Relaxed structures from a DFT study of interstitial W in LiNbO3 (R3c)

They can include metastable forms and reference structures, such as a clean host or a free molecule. Learned potentials proposed many of the starting structures, and made any amorphous part.

A periodic cell (Li16Nb16O48W), relaxed in r2SCAN with forces of up to 0.18 eV/Å left:
81
Lattice="-5.1376 -8.8986 0 -10.2753 0 0 -5.1376 -2.9662 -9.2559" pbc="T T T"
W -7.69 -7.404 -8.86
Nb -10.029 -5.971 -8.673
Nb -12.837 -10.373 -8.569
Nb -17.969 -10.165 -8.648
Li -10.355 -8.904 -8.598
Nb -15.517 -6.043 -8.615
O -14.484 -10.534 -7.689
O -9.374 -10.405 -7.694
O -12.054 -8.861 -7.691
O -14.423 -7.279 -7.666
O -11.854 -6.179 -7.669
O -14.768 -4.36 -7.66
O -9.534 -4.403 -7.685
O -11.795 -2.767 -7.682
O -6.691 -2.797 -7.683
O -9.349 -7.561 -7.552
O -17.067 -8.773 -7.507
O -6.919 -5.936 -7.517
Li -12.824 -4.456 -7.121
Li -15.26 -8.895 -6.895
Li -7.713 -4.31 -6.908
Li -10.208 -8.938 -6.494
Nb -10.37 -2.974 -6.353
Nb -12.735 -7.293 -6.336
Nb -5.042 -3.018 -6.333
Nb -7.675 -7.389 -6.106
O -13.8 -8.766 -5.394
O -13.494 -5.837 -5.401
O -11.238 -4.349 -5.39
O -13.67 -3.098 -5.401
O -8.583 -3.113 -5.394
O -16.023 -10.319 -5.347
O -10.891 -10.317 -5.306
O -11.172 -7.632 -5.294
O -8.451 -5.856 -5.268
O -6.121 -4.242 -5.346
O -8.646 -8.783 -5.204
O -16.259 -7.511 -5.242
Li -15.37 -5.832 -4.827
Li -17.893 -10.373 -4.673
Li -12.784 -10.358 -4.717
Li -10.301 -5.973 -4.646
Nb -15.246 -8.909 -4.024
Nb -12.789 -4.411 -3.96
Nb -7.781 -4.301 -4.024
Nb -10.292 -8.996 -3.882
O -6.725 -9.067 -3.061
O -11.839 -5.792 -3.083
O -6.735 -5.764 -3.098
O -4.238 -4.573 -3.148
O -12.094 -2.874 -3.107
O -11.938 -9.065 -2.98
O -14.609 -7.353 -3.03
O -9.585 -7.361 -3.024
O -9.39 -4.569 -3.006
O -7.033 -2.885 -3.016
O -9.241 -1.343 -3.01
O -4.143 -1.395 -2.938
Li -7.697 -7.411 -2.42
Li -5.161 -2.986 -2.356
Li -12.755 -7.412 -2.343
Li -10.246 -2.909 -2.335
Nb -5.215 -5.941 -1.911
Nb -10.182 -5.977 -1.706
Nb -2.449 -1.357 -1.714
Nb -7.687 -1.469 -1.524
O -8.348 -8.792 -0.76
O -11.28 -7.26 -0.779
O -13.785 -5.879 -0.759
O -11.085 -4.465 -0.771
O -3.297 -2.907 -0.793
O -11.108 -1.66 -0.753
O -13.495 -8.808 -0.688
O -6.047 -7.219 -0.73
O -8.561 -6.056 -0.736
O -5.716 -4.421 -0.739
O -8.689 -2.83 -0.676
O -5.992 -1.695 -0.705
Li -10.299 -8.89 -0.032
Li -7.625 -4.369 -0.036
Li -10.213 -0.022 -0.018

A periodic cell (Li38Nb38O114W), relaxed in r2SCAN with forces of up to 0.14 eV/Å left:
191
Lattice="7.7065 10.3818 4.6279 12.8441 -1.4831 -4.6279 -5.1376 11.8649 -4.6279" pbc="T T T"
O 8.574 11.731 -7.753
O 8.43 8.956 -7.715
O 6.055 10.49 -7.74
Li 10.303 8.892 -6.995
Li 7.706 13.366 -6.992
Li 5.054 8.849 -6.947
Nb 7.595 10.368 -6.531
Nb 10.315 14.932 -6.327
Nb 10.261 5.975 -6.213
Nb 2.566 10.389 -6.231
O 6.817 5.752 -5.374
O 4.5 7.502 -5.398
O 1.595 9.015 -5.354
O 11.821 9.028 -5.418
O -0.869 10.199 -5.359
O 4.255 10.228 -5.369
O 9.311 10.381 -5.4
O 12.008 11.848 -5.429
O 7.079 11.867 -5.37
O 9.439 13.392 -5.444
O 4.144 13.477 -5.361
O 6.833 14.61 -5.357
O 11.967 14.64 -5.412
O 9.566 16.355 -5.354
O 11.848 17.906 -5.366
O 12.128 3.045 -5.337
O 9.29 4.588 -5.347
O 11.949 5.767 -5.35
O 9.6 7.506 -5.345
O 6.788 9.09 -5.342
O 1.881 11.936 -5.35
Li 2.597 7.389 -4.653
Li 7.715 7.415 -4.66
Li -0.005 11.871 -4.668
Li 10.26 3.015 -4.618
Li 12.818 7.458 -4.585
Li 5.185 11.904 -4.623
Li 7.683 16.311 -4.626
Li 12.828 16.279 -4.597
W 10.258 11.858 -4.252
Nb 10.187 0.086 -3.995
Nb 5.097 8.844 -3.964
Nb -0.005 8.851 -3.953
Nb 10.273 9.099 -4.005
Li 7.585 10.339 -3.97
Nb 12.678 13.249 -4.005
Nb 7.882 13.285 -4.018
Nb -2.542 13.366 -3.951
Nb 15.389 17.752 -3.956
Nb 7.722 4.476 -3.924
Nb 12.841 4.482 -3.919
Nb 2.59 13.336 -3.928
Nb 10.237 17.846 -3.948
O 10.956 1.541 -3.052
O 8.411 6.028 -3.073
O 6.144 7.532 -3.059
O -1.672 8.713 -3.055
O 3.45 8.721 -3.053
O 8.596 8.855 -3.054
O 0.698 10.43 -3.062
O 5.886 10.369 -3.051
O 16.096 10.47 -3.06
O -1.585 11.978 -3.096
O 3.567 11.979 -3.059
O 6.08 13.07 -3.052
O 16.285 13.185 -3.066
O -1.859 14.909 -3.105
O 13.423 14.91 -3.053
O 1 16.447 -3.059
O 6.137 16.421 -3.065
O 3.469 17.615 -3.053
O 8.576 17.616 -3.053
O 10.937 19.376 -3.057
O 8.584 -0.137 -3.039
O 5.856 1.565 -3.007
O 3.556 3.117 -3.011
O 8.707 3.11 -3.047
O 13.836 3.093 -3.045
O 6.04 4.289 -3.042
O 11.176 4.284 -3.023
O 3.235 6.016 -3.04
O 13.533 5.999 -3.047
O 0.981 7.532 -3.035
O 11.323 7.641 -3.041
O 13.797 8.735 -3.046
O 13.78 12.008 -3.048
O 0.89 13.182 -3.049
O 8.408 14.839 -3.037
O 3.261 14.879 -3.027
O 16.396 16.442 -3.027
O 11.234 16.5 -3.035
O 13.747 17.648 -3.05
O 11.168 10.515 -2.892
O 8.603 11.708 -2.927
O 11.008 13.329 -2.9
Li 10.307 6.011 -2.351
Li 5.195 14.774 -2.371
Li 15.354 14.83 -2.352
Li 0.004 14.853 -2.364
Li 7.715 1.524 -2.283
Li 5.127 5.946 -2.335
Li -0.033 5.951 -2.289
Li 15.39 6.016 -2.306
Li 2.64 10.375 -2.298
Li 7.712 19.285 -2.33
Li 12.947 10.358 -2.244
Li 10.237 14.952 -2.238
Li 7.748 10.346 -1.866
Nb 0.057 11.798 -1.7
Nb 5.218 11.911 -1.658
Nb 15.354 11.901 -1.653
Nb 12.852 16.224 -1.66
Nb -0.015 3.007 -1.587
Nb 5.166 2.993 -1.604
Nb 10.305 2.976 -1.595
Nb 2.565 7.419 -1.597
Nb 7.725 7.445 -1.634
Nb 17.969 7.421 -1.597
Nb 12.772 7.468 -1.649
Nb 2.567 16.271 -1.604
Nb 7.704 16.286 -1.633
Nb 5.149 20.745 -1.591
Nb 10.28 11.884 -1.491
O 1.895 0.062 -0.751
O 14.51 7.227 -0.763
O 4.135 10.525 -0.779
O 17.066 11.715 -0.751
O 4.148 1.622 -0.748
O 1.672 2.813 -0.742
O 6.827 2.817 -0.71
O 4.466 4.536 -0.741
O 9.598 4.499 -0.719
O 1.577 6.056 -0.717
O 6.73 6.08 -0.738
O 11.839 6.069 -0.743
O 9.39 7.245 -0.746
O 4.251 7.264 -0.735
O 7.042 8.945 -0.691
O 1.873 8.972 -0.747
O 12.184 8.993 -0.686
O 17.264 8.962 -0.737
O 14.411 10.535 -0.739
O 19.535 10.52 -0.744
O 1.667 11.726 -0.734
O 6.819 11.652 -0.658
O 4.479 13.408 -0.745
O 14.726 13.428 -0.737
O 1.554 14.958 -0.723
O 6.704 14.952 -0.736
O 11.822 14.973 -0.688
O 4.24 16.147 -0.722
O 9.371 16.137 -0.737
O 7.031 17.848 -0.737
O 1.895 17.86 -0.735
O 4.176 19.38 -0.72
O 1.679 20.593 -0.733
O 9.297 10.484 -0.599
O 11.959 11.758 -0.606
O 9.521 13.411 -0.622
Li 2.584 4.454 -0.042
Li 7.729 4.462 0.02
Li 10.297 8.893 0.023
Li 15.361 8.885 -0.025
Li 5.139 8.952 -0.036
Li 7.668 13.346 0.041
Li 2.58 13.372 -0.012
Li 12.85 13.391 0.047
Li 5.147 17.779 0.019
Nb 10.279 5.934 0.7
Nb 5.188 5.961 0.676
Nb 2.622 10.395 0.676
Nb 12.842 10.416 0.742
Nb 5.132 14.845 0.705
Nb 10.245 14.831 0.738
Nb 7.73 10.385 0.806
O 3.472 5.79 1.565
O 5.838 7.475 1.594
O 10.964 7.479 1.58
O 3.589 9.022 1.563
O 8.692 8.984 1.643
O 13.849 9.038 1.599
O 6.021 10.212 1.616
O 11.183 10.212 1.62
O 8.401 11.927 1.646
O 6.133 13.481 1.582
O 8.568 14.696 1.626
O 5.811 16.377 1.586
Li 7.721 7.384 2.318
Li 5.135 11.882 2.275
Li 10.287 11.878 2.338
Li 7.713 10.415 4.434

A periodic cell (Li16Nb16O48W, charge +1, atomic moments summing to 0.9 μB), relaxed in r2SCAN with forces of up to 0.20 eV/Å left:
81
Lattice="-5.1376 -8.8986 0 -10.2753 0 0 -5.1376 -2.9662 -9.2559" pbc="T T T"
W -7.721 -7.293 -8.91
Nb -10.056 -5.928 -8.665
Nb -17.95 -10.397 -8.596
Nb -12.842 -10.363 -8.564
Li -10.32 -8.907 -8.572
Nb -15.512 -6.018 -8.629
O -14.513 -10.544 -7.704
O -9.371 -10.42 -7.679
O -12.046 -8.852 -7.696
O -17.187 -8.795 -7.655
O -14.438 -7.276 -7.681
O -11.862 -6.175 -7.676
O -14.785 -4.35 -7.663
O -9.517 -4.378 -7.677
O -11.838 -2.832 -7.675
O -6.704 -2.786 -7.666
O -9.334 -7.524 -7.562
O -6.92 -5.952 -7.516
Li -12.84 -4.504 -7.05
Li -15.337 -8.887 -6.94
Li -7.69 -4.322 -6.895
Li -10.228 -8.936 -6.497
Nb -12.745 -7.303 -6.343
Nb -10.266 -2.98 -6.286
Nb -5.066 -3.028 -6.306
Nb -7.707 -7.393 -6.11
O -16.035 -10.32 -5.382
O -13.801 -8.777 -5.412
O -13.483 -5.833 -5.41
O -11.221 -4.337 -5.391
O -13.679 -3.109 -5.399
O -8.568 -3.122 -5.364
O -10.892 -10.32 -5.299
O -16.264 -7.551 -5.316
O -11.175 -7.632 -5.301
O -6.126 -4.264 -5.327
O -8.65 -8.789 -5.212
O -8.443 -5.867 -5.246
Li -15.361 -5.869 -4.817
Li -17.897 -10.384 -4.693
Li -12.778 -10.355 -4.716
Li -10.313 -5.978 -4.636
Nb -15.232 -8.897 -4.044
Nb -12.781 -4.404 -3.964
Nb -7.74 -4.364 -3.959
Nb -10.299 -8.977 -3.879
O -6.725 -9.039 -3.091
O -14.609 -7.348 -3.053
O -11.828 -5.787 -3.085
O -6.708 -5.784 -3.071
O -4.214 -4.582 -3.123
O -12.096 -2.856 -3.124
O -11.949 -9.057 -2.982
O -9.594 -7.349 -3.02
O -9.37 -4.563 -2.995
O -7.019 -2.89 -2.993
O -9.246 -1.345 -3.031
O -4.148 -1.377 -2.938
Li -12.754 -7.402 -2.359
Li -7.697 -7.389 -2.389
Li -5.114 -2.987 -2.357
Li -10.262 -2.916 -2.349
Nb -5.158 -5.937 -1.861
Nb -2.433 -1.313 -1.755
Nb -10.202 -5.974 -1.685
Nb -7.677 -1.494 -1.565
O -8.328 -8.759 -0.775
O -11.279 -7.257 -0.751
O -11.099 -4.426 -0.806
O -3.324 -2.856 -0.82
O -11.119 -1.644 -0.761
O -13.513 -8.786 -0.706
O -6.029 -7.21 -0.71
O -8.571 -6.044 -0.728
O -13.743 -5.901 -0.671
O -5.691 -4.412 -0.744
O -8.688 -2.807 -0.671
O -6.009 -1.668 -0.696
Li -10.229 -8.885 -0.047
Li -7.629 -4.376 -0.023
Li -10.253 -0.024 -0.016

A periodic cell (Li38Nb38O114W, charge +1, atomic moments summing to 0.9 μB), relaxed in r2SCAN:
191
Lattice="7.7065 10.3818 4.6279 12.8441 -1.4831 -4.6279 -5.1376 11.8649 -4.6279" pbc="T T T"
O 8.458 8.95 -7.702
O 6.105 10.505 -7.715
O 8.611 11.722 -7.74
Li 10.331 8.874 -7.014
Li 7.735 13.371 -6.993
Li 5.098 8.861 -6.937
Nb 7.655 10.374 -6.493
Nb 10.346 14.968 -6.352
Nb 10.289 5.907 -6.263
Nb 2.584 10.383 -6.238
O 12.003 11.881 -5.45
O 9.412 13.457 -5.467
O 12.142 3.048 -5.351
O 9.309 4.574 -5.355
O 6.846 5.733 -5.38
O 11.955 5.777 -5.361
O 4.523 7.486 -5.395
O 9.593 7.51 -5.39
O 1.608 9.014 -5.363
O 11.829 9.017 -5.401
O -0.856 10.198 -5.371
O 4.268 10.214 -5.37
O 1.891 11.926 -5.362
O 7.109 11.873 -5.362
O 4.152 13.467 -5.365
O 6.834 14.628 -5.356
O 11.984 14.675 -5.423
O 9.587 16.395 -5.374
O 11.861 17.906 -5.363
O 6.812 9.09 -5.334
O 9.355 10.377 -5.294
Li 2.608 7.388 -4.658
Li 7.691 7.386 -4.674
Li 0.008 11.864 -4.675
Li 10.272 2.987 -4.62
Li 12.897 7.431 -4.627
Li 5.197 11.895 -4.625
Li 7.706 16.324 -4.632
Li 12.867 16.288 -4.603
W 10.234 11.976 -4.292
Nb 10.221 0.07 -3.988
Nb 5.116 8.842 -3.964
Nb 10.286 8.826 -3.981
Nb 0.012 8.856 -3.958
Li 7.63 10.329 -3.954
Nb 7.863 13.33 -4.018
Nb 12.708 13.276 -4.021
Nb -2.515 13.369 -3.96
Nb 15.41 17.762 -3.954
Nb 7.726 4.453 -3.925
Nb 12.841 4.471 -3.927
Nb 2.593 13.329 -3.93
Nb 10.286 17.81 -3.917
O 10.972 1.541 -3.058
O 5.84 1.551 -3.056
O 8.716 3.089 -3.057
O 13.847 3.105 -3.058
O 6.044 4.279 -3.052
O 8.421 6.003 -3.071
O 13.536 6.006 -3.058
O 6.159 7.518 -3.065
O -1.655 8.709 -3.063
O 3.469 8.717 -3.058
O 13.753 8.7 -3.085
O 8.589 8.801 -3.056
O 0.699 10.431 -3.057
O 11.029 10.45 -3.091
O 16.087 10.46 -3.065
O -1.576 11.97 -3.097
O 3.576 11.972 -3.061
O 13.768 12.002 -3.058
O 0.899 13.176 -3.051
O 16.294 13.173 -3.072
O -1.848 14.916 -3.104
O 13.452 14.919 -3.067
O 1.009 16.445 -3.064
O 6.158 16.427 -3.068
O 3.487 17.61 -3.057
O 8.605 17.624 -3.057
O 10.966 19.358 -3.054
O 8.6 -0.155 -3.049
O 3.562 3.094 -3.039
O 11.179 4.277 -3.034
O 3.254 6.002 -3.044
O 1.003 7.53 -3.048
O 11.246 7.536 -3.045
O 5.907 10.368 -3.044
O 6.079 13.082 -3.04
O 3.262 14.879 -3.041
O 8.429 14.866 -3.037
O 16.407 16.432 -3.041
O 11.248 16.465 -3.021
O 13.762 17.64 -3.048
O 8.613 11.734 -2.948
O 11.052 13.333 -2.889
Li 0.017 14.848 -2.376
Li 5.195 14.785 -2.368
Li 15.361 14.815 -2.364
Li 7.712 1.502 -2.304
Li -0.001 5.94 -2.31
Li 5.135 5.934 -2.342
Li 10.289 5.915 -2.276
Li 15.424 6.001 -2.328
Li 2.637 10.374 -2.305
Li 12.868 10.35 -2.307
Li 7.725 19.285 -2.334
Li 10.249 14.941 -2.215
Li 7.74 10.34 -1.869
Nb 0.044 11.801 -1.691
Nb 5.221 11.905 -1.664
Nb 15.359 11.876 -1.655
Nb 12.881 16.221 -1.651
Nb 0.002 2.998 -1.595
Nb 5.168 2.983 -1.624
Nb 10.305 2.962 -1.6
Nb 2.582 7.414 -1.607
Nb 7.721 7.423 -1.628
Nb 12.882 7.435 -1.614
Nb 17.988 7.418 -1.597
Nb 2.579 16.279 -1.61
Nb 7.715 16.289 -1.633
Nb 5.163 20.749 -1.599
Nb 10.243 11.883 -1.516
O 1.908 0.062 -0.761
O 4.161 1.608 -0.762
O 4.471 4.519 -0.752
O 11.871 6.07 -0.752
O 9.398 7.227 -0.755
O 1.895 8.971 -0.759
O 4.128 10.529 -0.768
O 14.42 10.504 -0.756
O 1.682 2.814 -0.745
O 6.83 2.795 -0.735
O 9.613 4.503 -0.736
O 6.738 6.044 -0.745
O 1.583 6.062 -0.73
O 4.27 7.257 -0.749
O 14.543 7.259 -0.743
O 7.046 8.925 -0.691
O 12.173 8.967 -0.744
O 17.29 8.953 -0.731
O 19.549 10.52 -0.744
O 6.817 11.64 -0.661
O 1.654 11.725 -0.725
O 11.956 11.681 -0.708
O 17.066 11.696 -0.748
O 4.487 13.406 -0.738
O 14.732 13.411 -0.747
O 1.566 14.961 -0.726
O 6.718 14.956 -0.735
O 11.841 14.96 -0.695
O 4.255 16.14 -0.733
O 9.389 16.126 -0.737
O 1.914 17.864 -0.744
O 7.044 17.851 -0.745
O 4.185 19.384 -0.724
O 1.689 20.597 -0.727
O 9.287 10.465 -0.619
O 9.518 13.392 -0.641
Li 2.591 4.456 -0.059
Li 7.744 4.437 0.01
Li 5.14 8.947 -0.033
Li 10.301 8.88 0.016
Li 15.408 8.907 0.008
Li 7.67 13.337 0.041
Li 12.841 13.346 -0.004
Li 2.577 13.367 -0.016
Li 5.157 17.785 -0.014
Nb 10.293 5.935 0.698
Nb 5.208 5.956 0.662
Nb 2.621 10.388 0.668
Nb 12.847 10.392 0.71
Nb 5.128 14.821 0.689
Nb 10.263 14.832 0.732
Nb 7.738 10.37 0.801
O 3.474 5.805 1.532
O 5.843 7.467 1.593
O 10.98 7.478 1.569
O 3.581 9.03 1.576
O 8.7 8.973 1.634
O 13.857 9.028 1.574
O 6.027 10.197 1.611
O 11.186 10.201 1.59
O 8.405 11.918 1.639
O 6.14 13.481 1.577
O 8.585 14.683 1.614
O 5.818 16.379 1.58
Li 7.731 7.384 2.324
Li 5.137 11.874 2.279
Li 10.295 11.864 2.322
Li 7.732 10.408 4.473

A periodic cell (Li16Nb16O48W, charge +1, net moment 1 μB), relaxed in HSE06 with forces of up to 0.16 eV/Å left:
81
Lattice="-5.1376 -8.8986 0 -10.2753 0 0 -5.1376 -2.9662 -9.2559" pbc="T T T"
W -7.713 -7.272 -8.912
Nb -10.044 -5.931 -8.666
Nb -17.954 -10.403 -8.586
Nb -12.835 -10.37 -8.558
Li -10.314 -8.906 -8.584
Nb -15.533 -6.016 -8.634
O -14.463 -10.589 -7.693
O -9.327 -10.46 -7.679
O -12.098 -8.871 -7.702
O -17.231 -8.811 -7.684
O -14.462 -7.22 -7.686
O -11.849 -6.222 -7.661
O -9.571 -4.413 -7.669
O -11.828 -2.771 -7.662
O -6.703 -2.742 -7.658
O -9.31 -7.482 -7.562
O -14.843 -4.345 -7.649
O -6.891 -5.973 -7.488
Li -12.851 -4.502 -7.08
Li -15.339 -8.885 -6.966
Li -7.696 -4.326 -6.913
Li -10.211 -8.93 -6.508
Nb -12.738 -7.294 -6.345
Nb -10.257 -2.972 -6.264
Nb -5.074 -3.038 -6.292
Nb -7.71 -7.38 -6.112
O -15.989 -10.342 -5.377
O -13.833 -8.717 -5.402
O -13.439 -5.851 -5.402
O -11.233 -4.277 -5.383
O -13.726 -3.152 -5.383
O -10.843 -10.325 -5.306
O -11.215 -7.654 -5.307
O -16.316 -7.591 -5.303
O -6.134 -4.227 -5.32
O -8.607 -3.169 -5.349
O -8.661 -8.736 -5.216
O -8.39 -5.89 -5.231
Li -12.773 -10.346 -4.751
Li -15.364 -5.881 -4.846
Li -17.901 -10.381 -4.719
Li -10.305 -5.974 -4.658
Nb -15.227 -8.886 -4.031
Nb -12.782 -4.407 -3.96
Nb -10.291 -8.97 -3.884
Nb -7.735 -4.368 -3.933
O -6.693 -9.088 -3.086
O -11.82 -5.74 -3.086
O -4.176 -4.62 -3.107
O -12.147 -2.883 -3.112
O -11.901 -9.105 -2.985
O -14.667 -7.359 -3.039
O -9.65 -7.358 -3.012
O -6.685 -5.734 -3.046
O -9.322 -4.607 -2.992
O -7.058 -2.913 -2.991
O -9.231 -1.289 -3.036
O -4.125 -1.309 -2.95
Li -12.752 -7.413 -2.389
Li -7.7 -7.391 -2.423
Li -5.097 -2.966 -2.384
Li -10.253 -2.92 -2.378
Nb -5.146 -5.92 -1.839
Nb -10.224 -5.982 -1.67
Nb -2.42 -1.321 -1.749
Nb -7.674 -1.496 -1.56
O -8.262 -8.784 -0.773
O -11.058 -4.423 -0.804
O -3.372 -2.793 -0.815
O -11.142 -1.653 -0.766
O -13.449 -8.805 -0.697
O -11.279 -7.225 -0.747
O -6.03 -7.153 -0.711
O -8.635 -6.091 -0.723
O -5.658 -4.426 -0.736
O -8.698 -2.755 -0.683
O -6.046 -1.705 -0.695
O -13.761 -5.953 -0.648
Li -10.22 -8.899 -0.064
Li -7.646 -4.37 -0.04
Li -10.233 -0.021 -0.027

A periodic cell (Li16Nb16O48W), relaxed in HSE06 with forces of up to 0.10 eV/Å left:
81
Lattice="-5.1376 -8.8986 0 -10.2753 0 0 -5.1376 -2.9662 -9.2559" pbc="T T T"
W -7.679 -7.401 -8.866
Nb -17.977 -10.12 -8.654
Nb -10.007 -5.987 -8.676
Nb -12.825 -10.38 -8.564
Li -10.355 -8.906 -8.607
Nb -15.543 -6.053 -8.622
O -14.428 -10.582 -7.674
O -9.311 -10.422 -7.695
O -12.106 -8.875 -7.7
O -14.447 -7.217 -7.667
O -11.847 -6.227 -7.657
O -9.584 -4.459 -7.676
O -11.758 -2.716 -7.657
O -6.681 -2.747 -7.668
O -9.323 -7.536 -7.554
O -14.825 -4.348 -7.648
O -17.088 -8.756 -7.508
O -6.908 -5.965 -7.507
Li -12.835 -4.448 -7.164
Li -15.255 -8.89 -6.921
Li -7.721 -4.319 -6.927
Li -10.176 -8.934 -6.503
Nb -10.396 -2.955 -6.351
Nb -12.72 -7.279 -6.338
Nb -5.05 -3.039 -6.319
Nb -7.669 -7.386 -6.104
O -13.839 -8.712 -5.389
O -13.448 -5.86 -5.39
O -11.252 -4.29 -5.374
O -8.613 -3.166 -5.381
O -13.719 -3.138 -5.381
O -15.981 -10.338 -5.337
O -10.836 -10.312 -5.314
O -11.209 -7.652 -5.303
O -6.122 -4.207 -5.341
O -8.649 -8.728 -5.196
O -16.311 -7.539 -5.218
O -8.394 -5.882 -5.248
Li -15.371 -5.843 -4.854
Li -12.781 -10.347 -4.759
Li -17.899 -10.367 -4.692
Li -10.288 -5.969 -4.671
Nb -15.234 -8.893 -4.018
Nb -12.789 -4.416 -3.955
Nb -7.803 -4.29 -4.022
Nb -10.284 -8.999 -3.89
O -6.696 -9.121 -3.054
O -11.833 -5.752 -3.081
O -6.716 -5.719 -3.076
O -4.202 -4.616 -3.13
O -12.144 -2.902 -3.094
O -11.89 -9.112 -2.98
O -14.676 -7.363 -3.014
O -9.642 -7.369 -3.018
O -9.348 -4.611 -3.005
O -7.075 -2.909 -3.016
O -9.226 -1.283 -3.013
O -4.125 -1.334 -2.943
Li -7.706 -7.419 -2.462
Li -12.767 -7.424 -2.37
Li -5.148 -2.965 -2.379
Li -10.234 -2.912 -2.359
Nb -5.236 -5.915 -1.907
Nb -10.203 -5.993 -1.698
Nb -2.429 -1.362 -1.711
Nb -7.682 -1.468 -1.516
O -8.282 -8.824 -0.755
O -11.279 -7.228 -0.766
O -11.034 -4.457 -0.779
O -3.333 -2.869 -0.79
O -13.427 -8.824 -0.684
O -6.054 -7.163 -0.73
O -8.628 -6.105 -0.733
O -13.8 -5.918 -0.747
O -5.689 -4.436 -0.733
O -8.705 -2.777 -0.68
O -11.139 -1.674 -0.746
O -6.023 -1.737 -0.701
Li -7.643 -4.354 -0.05
Li -10.18 -0.02 -0.021
Li -5.173 -0.013 -0.033

A periodic cell (Li16Nb16O48W, charge +1, net moment 1 μB), relaxed in DD-RSH-CAM with forces of up to 0.14 eV/Å left:
81
Lattice="-5.1376 -8.8986 0 -10.2753 0 0 -5.1376 -2.9662 -9.2559" pbc="T T T"
W -7.715 -7.275 -8.954
Nb -10.077 -5.919 -8.67
Nb -17.956 -10.414 -8.587
Nb -12.83 -10.373 -8.561
Li -10.311 -8.904 -8.564
Nb -15.498 -6.005 -8.635
O -14.448 -10.613 -7.692
O -9.313 -10.471 -7.685
O -12.122 -8.87 -7.708
O -17.26 -8.807 -7.718
O -14.459 -7.209 -7.682
O -11.874 -6.235 -7.654
O -9.593 -4.424 -7.667
O -11.824 -2.75 -7.654
O -9.274 -7.456 -7.579
O -14.849 -4.319 -7.631
O -6.699 -2.724 -7.646
O -6.914 -6.019 -7.514
Li -12.862 -4.499 -7.061
Li -15.341 -8.879 -6.978
Li -7.687 -4.351 -6.934
Li -10.184 -8.918 -6.491
Nb -12.736 -7.296 -6.338
Nb -10.249 -2.97 -6.258
Nb -5.079 -3.036 -6.282
Nb -7.71 -7.374 -6.105
O -15.974 -10.349 -5.377
O -13.857 -8.699 -5.387
O -13.424 -5.861 -5.395
O -11.241 -4.254 -5.377
O -13.747 -3.162 -5.366
O -10.824 -10.308 -5.309
O -11.218 -7.656 -5.325
O -16.335 -7.601 -5.309
O -6.133 -4.22 -5.321
O -8.613 -3.194 -5.343
O -8.67 -8.717 -5.238
O -8.367 -5.904 -5.225
Li -15.36 -5.887 -4.856
Li -12.763 -10.332 -4.764
Li -17.905 -10.372 -4.708
Li -10.296 -5.974 -4.649
Nb -15.235 -8.887 -4.021
Nb -12.783 -4.409 -3.957
Nb -10.287 -8.964 -3.885
Nb -7.726 -4.365 -3.92
O -6.693 -9.117 -3.086
O -11.81 -5.726 -3.09
O -4.158 -4.642 -3.086
O -12.164 -2.895 -3.098
O -11.891 -9.11 -2.994
O -14.703 -7.366 -3.034
O -9.671 -7.352 -3.021
O -6.676 -5.721 -3.033
O -9.297 -4.618 -2.996
O -7.059 -2.913 -2.989
O -9.223 -1.276 -3.039
O -4.115 -1.279 -2.968
Li -12.759 -7.414 -2.4
Li -7.712 -7.396 -2.43
Li -10.248 -2.931 -2.373
Li -5.065 -2.946 -2.382
Nb -5.148 -5.912 -1.823
Nb -10.24 -5.985 -1.663
Nb -2.413 -1.34 -1.737
Nb -7.673 -1.489 -1.576
O -8.229 -8.793 -0.775
O -11.283 -7.223 -0.75
O -11.033 -4.423 -0.812
O -3.417 -2.769 -0.83
O -11.145 -1.66 -0.763
O -13.429 -8.806 -0.695
O -6.032 -7.132 -0.701
O -8.659 -6.117 -0.723
O -13.774 -5.987 -0.654
O -5.656 -4.436 -0.729
O -8.689 -2.736 -0.692
O -6.059 -1.704 -0.707
Li -10.214 -8.902 -0.065
Li -7.658 -4.368 -0.026
Li -10.222 -0.032 -0.01
